Simulation summary

We ran PBEsol on Hg1 O8 W2 Zn3 [P1, No. 1] and found that its theoretical smallest direct gap is 1.266 eV.
We ran AM05 on In2 Ni1 Pd3 [P-3m1, No. 164] (in the NiCu₃In₂ lattice) and found that its density of states within about 0.2 eV of the Fermi level is 0.372 states/eV per atom.
When Nb1 O4 Y1 [P2/c, No. 13] (at 5 GPa) is calculated with AM05, the volume is 11.7 Å³ per atom. In experiments on Nb1 O4 Y1 (C2/c) at ambient pressure, the volume is 12.22 Å³/atom (diffraction).
We ran r2SCAN+D4 on Al1 Ga3 S2 Se4 [Cm, No. 8] and found that its hole mass (harmonic mean over directions) is 0.465 m_e.
When ScInPbBr6 [P312] is calculated with LDA, the formation energy is -1.47 eV per atom.
We ran PBEsol on C1 N1 Nb1 Ta1 [Imm2, No. 44] and found that its volume is 10.9 Å³ per atom.
We ran PBEsol on AlB2-type NbB2 [P6/mmm] and found that its density of states within about 0.2 eV of the Fermi level is 0.341 states/eV per atom, its mean Fermi velocity is 8.240 10⁵ m/s, its shear modulus (Hill average) is 222.1 GPa, its Young's modulus (Hill average) is 535.4 GPa, its elastic constant C11 is 626.2 GPa and its elastic constant C12 is 117.4 GPa. In experiments on it, the Young's modulus is 630 GPa.
We ran PBEsol on Ag2 Be1 S4 Ti1 [I-42m, No. 121] (uniaxially strained by -2% along [100]) and found that its lowest optical phonon at the zone centre (negative if imaginary) is 44.57 cm⁻¹.
We ran PET-OMat-S (machine-learned potential) on Ga1 N2 Sb1 Sc4 [P-6m2, No. 187] (remark: without LO-TO splitting) and found that its highest zone-center phonon is 450 cm⁻¹.
We ran PBEsol on Sc2TiN [Immm] and found that its density of states within about 0.2 eV of the Fermi level is 0.847 states/eV per atom, its mean Fermi velocity is 2.265 10⁵ m/s, its shear modulus (Hill average) is 51.93 GPa, its Young's modulus (Hill average) is 133.6 GPa, its Drude plasma energy (mean over directions) is 2.999 eV and its resistivity times mean free path, ρλ (mean over directions) is 14.76 10⁻¹⁶ Ω m².
When Cu1 Ta2 W2 [I4/mmm, No. 139] is calculated with HSE06, the formation energy is 0.08 eV per atom.
When La1 Sn1 Zn1 [I4/mmm, No. 139] (in the MgLaSn lattice) is calculated with r2SCAN, the mean distance to the nearest neighbour is 3.150 Å and the mean distance from the Zn site to its 12 nearest neighbours is 3.248 Å.
When Ga2 Ge1 Te1 [I-42d, No. 122] is calculated with HSE06, the formation energy is -0.25 eV per atom.
When Mg4 Se3 Te1 [Pm-3m, No. 221] is calculated with HSE06, the theoretical smallest direct gap is 2.012 eV.
We ran AM05+U on Ca2 O1 Sb2 Zn2 [P6₃/mmc, No. 194] and found that its electron effective mass is 0.29 electron masses.
We ran r2SCAN on Ba1 Ca1 Li2 P2 [P-3m1, No. 164] (remark: without LO-TO splitting) and found that its highest zone-center phonon is 409 cm⁻¹.
When Mn2AlB2 MAB phase [Cmmm] (+2% uniaxial strain along [100]) is calculated with PET-OMat-S (machine-learned potential), the energy relative to the unstrained cell is 3.828 meV/atom and the uniaxial stress, positive in tension is 6.529 GPa.
When O1 Pb1 [Pnma, No. 62] (at 2 GPa) is calculated with r2SCAN+rVV10 (remark: without LO-TO splitting), the highest zone-center phonon is 534 cm⁻¹.
We ran optB88-vdW on Pb5Si2C [Cmm2] and found that its theoretical band gap is 0.00 eV.
When Al1 Ge1 In1 Te3 [P3m1, No. 156] is calculated with r2SCAN, the resistivity from phonons at 300 K (in the basal plane) is 114.1 μΩ cm, the resistivity from phonons at 300 K (along c) is 88.16 μΩ cm, the electron-phonon coupling constant λ is 0.466 and the electrons' mean free path at 300 K is 7.124 nm.
We ran mBEEF on As1 Rh1 Ti1 [F-43m, No. 216] and found that its formation energy is -1.05 eV per atom.
We ran LDA on Cd1 Mg1 P4 Si2 [I-4, No. 82] (+2.4% equibiaxial strain in (001), other strain components zero) and found that its theoretical smallest direct gap is 1.284 eV.
When Al1 Cu1 Mg1 [Imma, No. 74] (at 10 GPa) is calculated with EAM (force field), the lowest optical phonon at the zone centre (negative if imaginary) is 75.31 cm⁻¹.
When C1 V2 [P-3m1, No. 164] (uniaxially strained by +1% along [0001]) is calculated with HSE12, the density of states within about 0.2 eV of the Fermi level is 0.302 states/eV per atom, the mean Fermi velocity is 3.006 10⁵ m/s, the energy relative to the unstrained cell is 1.658 meV/atom and the uniaxial stress, positive in tension is 5.168 GPa.
When Cs3 I2 N6 Rb1 [P4, No. 75] is calculated with r2SCAN, the volume is 29.6 Å³ per atom.
We ran HSE06 on N2 O1 Ti2 [C2/m, No. 12] (remark: without LO-TO splitting) and found that its highest zone-center phonon is 716 cm⁻¹.
We ran PBEsol on Cd4 Pb1 S3 Se2 [C2/m, No. 12] (remark: doubtful: the gap is so narrow that the bands may be inverted) and found that its electron effective mass is 0.24 electron masses.
When O6 Sc3 Y1 [P3m1, No. 156] is calculated with HSE06, the theoretical band gap is 5.12 eV.
We ran r2SCAN on Ca1 Cu1 Sr2 [P4mm, No. 99] (in the Sr₂CaAu lattice) and found that its Drude plasma energy (mean over directions) is 3.447 eV, its Drude plasma energy (in the basal plane) is 3.225 eV, its Drude plasma energy (along c) is 3.854 eV, its resistivity times mean free path, ρλ (mean over directions) is 21.96 10⁻¹⁶ Ω m², its resistivity times mean free path, ρλ (in the basal plane) is 23.33 10⁻¹⁶ Ω m² and its resistivity times mean free path, ρλ (along c) is 19.65 10⁻¹⁶ Ω m².
We ran r2SCAN on Ca2MnTeO6 [Fm-3m] (remark: not the ground state) and found that its magnetic moment is 0.50 μB per atom.
We ran PBEsol on C1 Sc2 Se1 [P6₃/mmc, No. 194] (in the Y₂CSe lattice) and found that its density of states within about 0.2 eV of the Fermi level is 0.093 states/eV per atom.
When Hf1 Mo1 Pd1 Ti1 [P4mm, No. 99] is calculated with PBEsol, the formation energy is -0.43 eV per atom.